First-principles data

We ran DFT (PBEsol) on thallous sulfide (space group P-3m1, no. 164) (remark: doubtful: it relaxed to a cell whose proportions differ from the given one's by over 8%) and found that its elastic stiffness constant C44 is 15.76 GPa, its ν_VRH is 0.295, its longitudinal wave speed cL in a polycrystal is 1.976 km s⁻¹, its vt (polycrystal) is 1.066 km s⁻¹ and its Debye temperature from elastic wave velocities is 115.1 K.

We ran PET-MAD-S 1.6 (machine-learned potential) on NaSnBi (space group P63mc) and found that its elastic stiffness constant C44 is 12.27 GPa, its ν_VRH is 0.284, its longitudinal wave speed cL in a polycrystal is 2.582 km s⁻¹, its vt (polycrystal) is 1.418 km s⁻¹ and its Debye temperature from elastic wave velocities is 146.8 K.

When As2Ga3P (space group P-3m1, no. 164) is calculated with GFN1-xTB (tight binding), the elastic stiffness constant C44 is 36.71 GPa, the ν_VRH is 0.332, the longitudinal wave speed cL in a polycrystal is 4.410 km s⁻¹, the vt (polycrystal) is 2.213 km s⁻¹ and the Debye temperature from elastic wave velocities is 276.1 K.

When Ag4MgPd4 (space group I4/mmm, no. 139) is calculated with PET-OMat-S (machine-learned potential), the elastic stiffness constant C44 is 55.33 GPa, the ν_VRH is 0.336, the longitudinal wave speed cL in a polycrystal is 4.141 km s⁻¹, the vt (polycrystal) is 2.058 km s⁻¹ and the Debye temperature from elastic wave velocities is 270.2 K.

We ran MACE-MPA-0 (machine-learned potential) on AlHgN3O6 (space group R3, no. 146) and found that its elastic stiffness constant C44 is 4.91 GPa, its ν_VRH is 0.297, its longitudinal wave speed cL in a polycrystal is 2.332 km s⁻¹, its vt (polycrystal) is 1.253 km s⁻¹ and its Debye temperature from elastic wave velocities is 143.4 K.

When TaAu5 (space group P4/mmm) is calculated with PET-OMat-S (machine-learned potential), the elastic stiffness constant C44 is 21.85 GPa, the ν_VRH is 0.430, the longitudinal wave speed cL in a polycrystal is 3.077 km s⁻¹, the vt (polycrystal) is 1.081 km s⁻¹ and the Debye temperature from elastic wave velocities is 139.8 K.

We ran MACE-MPA-0 (machine-learned potential) on Ga2Ru (space group P4/mmm, no. 123) and found that its elastic stiffness constant C44 is 28.12 GPa, its ν_VRH is 0.324, its longitudinal wave speed cL in a polycrystal is 4.556 km s⁻¹, its vt (polycrystal) is 2.324 km s⁻¹ and its Debye temperature from elastic wave velocities is 303.2 K. As measured, Ga2Ru (orthorhombic TiSi2 type, Fddd) has a Debye temperature of 450 K (ceramic, from elastic constants, ultrasonic pulse echo).

We ran hybrid DFT (HSE06) on TaRu3 (space group Pm-3m) and found that its elastic stiffness constant C44 is 194.6 GPa, its ν_VRH is 0.310, its longitudinal wave speed cL in a polycrystal is 5.944 km s⁻¹, its vt (polycrystal) is 3.118 km s⁻¹ and its Debye temperature from elastic wave velocities is 427.8 K.